PtIrGeSi (Pmn21) by PBEsol => cell volume per atom 15 Å³ per atom
lead zirconate titanate 50/50 (Pb2ZrTiO6) (P4mm), -3% biaxial strain in the (100) plane, other dimensions held by rev-vdW-DF2 (remark: doubtful) => electron band mass 0.44 m0
ordered Mg0.5Zn0.5Se (P3m1), +0.8% biaxial strain in the (0001) plane by PBEsol+D3(BJ) => computed E_gap 1.8 eV
AlN (F-43m), -2% uniaxial strain along [001] by GW (G₀W₀@PBE) => computed E_gap 4.5 eV; vs experiment: unstrained AlN (zincblende, F-43m): band gap 5.34 eV
lead scandium tantalum oxide (Pb2ScTaO6) (P4/mmm), at 4 GPa by r2SCAN => computed E_gap 2.4 eV
Rb2FCl (Pma2), -1% uniaxial strain along [100] by PBE => computed E_gap 4.7 eV
Pb3Mg (Pm-3m) by PBEsol => ⟨vF⟩ 7.595 10⁵ m/s, Voigt–Reuss–Hill shear modulus 12.20 GPa, modulus of elasticity (Hill average) 33.62 GPa, second-order elastic constant C11 55.93 GPa, second-order elastic constant C12 41.04 GPa, second-order elastic constant C44 16.98 GPa
Co3Ag (Pmmm) by PBE => electronic density of states near the Fermi level (within about 0.2 eV) 1.089 states/eV per atom, ⟨vF⟩ 2.780 10⁵ m/s, spin polarisation near the Fermi level -71.49 %, maximum atom-resolved spin moment 1.713 μ_B
GaIn5N6 (P3m1) by PBEsol => cell volume per atom 15 Å³ per atom
zinc silicon nitride (ZnSiN2) (R3m) by PBEsol => volumetric mass density 4.837 g/cc, avg. NN distance rNN 1.777 Å, a-axis length 3.055 Å, unit-cell edge length c 15.48 Å, ⟨d⟩ from the Si site to its 4 NNs 1.819 Å
ZnSiCl6 (R-3) by r2SCAN+D3(BJ) => electron band mass 0.56 m0
InKBr2 (P-3m1) by LDA (remark: doubtful: it includes the strain energy of another functional's geometry) => formation energy from the elements -1.3 eV per atom
Ag3Sb (Pmmn) by PET-MAD-S 1.6 (machine-learned potential) => cell volume per atom 19 Å³ per atom; vs experiment: volume 19.03 Å³/atom (diffraction)
tin(IV) selenide (SnSe2), free-standing 2D crystal by PBE => computed E_gap 0.8 eV
MgS2 (R-3m) by PBEsol (remark: without LO-TO splitting) => highest-frequency Γ mode without LO–TO splitting 508 1/cm
barium aluminum tantalate (Ba2AlTaO6) (Fm-3m), started as C2/m by PBEsol => volumetric mass density 7.682 g/cc, avg. NN distance rNN 2.138 Å, a-axis length 7.938 Å, minimum nearest-neighbour distance for Al 1.966 Å